compound, symmetry, system, measured, method, calculated band gap [eV]
ZnCl2, Pnnm, -, -, r²SCAN, 3.97
Sn4SSe3, C2/m, -0.8% strain applied along the [001] axis, "unstrained Sn4SSe3 (alloy, Pnma): band gap = 0.99 eV (77 K)", SCAN, 0.00